Simulation summary

Si5C3 (space group Pm), at 6 GPa by r2SCAN => volume 11.2 Å³/atom
LuAgV4O12 (space group P-1), +0.5% biaxial strain in the (001) plane by PBEsol => longest distance from O to its first shell of neighbours 2.029 Å, strain normal to the (001) plane -0.346 %
InGaP2 (space group P3m1), +1.6% uniaxial strain along [0001] by PBE0@PBE => computed smallest direct gap 2.298 eV; vs lab value: unstrained InGaP2 (alloy, F-43m): band gap = 1.9 eV (295 K)
NbMo2CN2 (space group P-6m2), (11-20) biaxial strain, ε = +1% by WC => computed band gap 0.00 eV
SnGeO4 (space group Cmmm), (010) biaxial strain, ε = -3% by PBE => computed smallest direct gap 1.393 eV
orthorhombic dicalcium silicide by WC => lowest optical phonon at the zone centre (negative if imaginary) 95.15 cm⁻¹
ZrGeO4 (space group Cmmm) by MACE-MPA-0 (machine-learned potential) => volume 11.5 Å³/atom; vs lab value: ZrGeO4 (I41/a): volume = 10.41 Å³/atom (diffraction)
SiSn (space group Imm2) by SevenNet-0 (machine-learned potential) => elastic Debye temperature 216.1 K
Au6SnGe (space group Pmm2) by PBE => density of states within about 0.2 eV of the Fermi level 0.277 states/eV per atom
Hf3Ge2SiN8 (space group Pm) by AM05 => formation energy -1.01 eV/atom
TcO3 (space group Pm-3m) by PBE (remark: doubtful) => mean distance to the nearest neighbour 1.880 Å, mean distance from the Tc site to its 6 nearest neighbours 1.880 Å
titanium(III) nitride (TiN) by PBEsol => bulk modulus 303 GPa; vs lab value: bulk modulus = 325 GPa (cubic)
Cu3Au-type PdCu3 by PBEsol => volume 12.2 Å³/atom; vs lab value: volume = 12.56 Å³/atom (diffraction)
Mn2PI (space group R-3m) by AM05 (remark: not the ground state) => net magnetic moment 1.30 μB/atom
Mn3CuAu2Sn2 (space group Amm2), -1% [100] uniaxial strain by vdW-DF-C09 => density of states within about 0.2 eV of the Fermi level 0.653 states/eV per atom, spin polarisation near the Fermi level -13.83 %, largest spin moment on one atom 3.113 μB, energy relative to the unstrained cell 0.161 meV/atom, uniaxial stress, positive in tension -1.050 GPa
La3NbO7 (space group Cmmm) by SevenNet-0 (machine-learned potential) => volume 15.7 Å³/atom; vs lab value: La3NbO7 (Cmcm): volume = 15.01 Å³/atom (diffraction)